Simulation summary

## trigonal InGa2TeSe2 [P3m1], ε_biax = +3.6% in the (0001) plane, all other strains zero
HSE06+D3(BJ) results
theoretical band gap: 0.39 eV

## Sc6InN7 [Immm]
WC results
theoretical band gap: 0.30 eV

## KBrF6 [R-3], on the lattice of KClF6
r2SCAN+D4 results
theoretical band gap: 4.15 eV

## orthorhombic Zn3STe2 [Imm2]
rMGGAC results
theoretical band gap: 2.21 eV

## Ruddlesden-Popper strontium orthotitanate
DFT-HSE06 results
theoretical band gap: 3.54 eV
measured: band gap = 3.33 eV (Ruddlesden-Popper n=1 layered perovskite, tetragonal, powder, UV-Vis diffuse reflectance)

## YAuSO [Cm]
HISS+SOC results
theoretical band gap: 2.93 eV

## monoclinic ordered Sn0.1Si0.7Ge0.2 [Cm]
DFT-HSE06 results
theoretical band gap: 0.77 eV

## triclinic CsNbOBrCl3 [P1], lattice fixed to that of CsVOBrCl3
DFT-HSE06 results
theoretical band gap: 3.40 eV

## cubic Ba2YAsO6 [Fm-3m], lattice fixed to that of Ba2ScAsO6
GW (G₀W₀@HSE06) results
theoretical band gap: 6.78 eV

## hexagonal CuCNS [P6_3mc], sheared by +5.4% between the [0001] and [1-100] axes
DFT-HSE06 results
theoretical band gap: 3.25 eV
measured: unstrained CuCNS (P63mc): band gap = 3.6 eV

## orthorhombic ordered BaSe0.25Te0.75 [Cmmm], lattice fixed to that of Pb4SeTe3
GW (G₀W₀@r2SCAN) results
theoretical band gap: 1.81 eV

## trigonal Ga2AlN2As [P3m1], lattice fixed to that of Ga2AlN2P
DFT-HSE06 results
theoretical band gap: 0.00 eV

## tetragonal V3S2 [I4/mmm], lattice fixed to that of Ta3S2
DFT-r2SCAN results
theoretical band gap: 0.00 eV

## rhombohedral BeZn3Se4 [R3m]
AM05 results
theoretical band gap: 1.62 eV

## monoclinic Zn3CdO2S2 [C2]
evGW@r2SCAN results
theoretical band gap: 2.63 eV

## tetragonal ordered K1.5Na0.5Se [P-4m2], lattice fixed to that of K3NaTe2
HSEsol results
theoretical band gap: 2.37 eV

## monoclinic GaAlInB2N5 [Cm], ε_biax = -2.4% in the (001) plane, all other strains zero
GW (G₀W₀@r2SCAN) results
theoretical band gap: 3.38 eV

## Mg2ZnO3 [Immm]
DFT-HSE06 results
theoretical band gap: 2.96 eV

## ScSF [P4/nmm]
PBE0+SOC results
theoretical band gap: 2.31 eV

## trigonal ordered Mg0.375Zn0.625O [P3m1]
GW (G₀W₀@HSE06) results
theoretical band gap: 3.83 eV

## tetragonal HfAg5 [P4/mmm]
mBEEF results
theoretical band gap: 0.00 eV

## rhombohedral In2Al5P3As4 [R3m]
DFT (LDA) results
theoretical band gap: 0.72 eV

## BeCu2BrCl3 [Cm], -2.4% biaxial strain in the (010) plane
BLYP results
theoretical band gap: 2.05 eV

## monoclinic SeS2 (selenium disulfide) [C2], +1.5% [010] uniaxial strain, lateral dimensions fixed
HSE06+D3(BJ) results
theoretical band gap: 2.41 eV

## BaSr3Zn2 [P4mm], -1% uniaxial strain along [001]
DFT-PBEsol results
theoretical band gap: 0.00 eV

## orthorhombic Nb7Cr [Cmmm]
DFT-r2SCAN results
theoretical band gap: 0.00 eV

## N2S3O [Cc]
HSE06+D3(BJ) results
theoretical band gap: 3.09 eV

## Ga2BP3 [P3m1], -1.5% biaxial strain in the (0001) plane
WC+SOC results
theoretical band gap: 0.62 eV

## orthorhombic Mg3ZnO2S2 [Pmm2]
evGW@r2SCAN results
theoretical band gap: 3.82 eV

## tetragonal BaRuGa3 [I4mm]
DFT-r2SCAN results
theoretical band gap: 0.00 eV

## cubic Cu3AsS4 [P-43m], (001)-plane biaxial strain: +1.6%
DFT-HSE06 results
remark: doubtful
theoretical band gap: 0.35 eV
measured: unstrained Cu3AsS4 (Pmn21): band gap = 1.24 eV

## orthorhombic Al5NP4 [Imm2]
DFT (LDA) results
theoretical band gap: 0.48 eV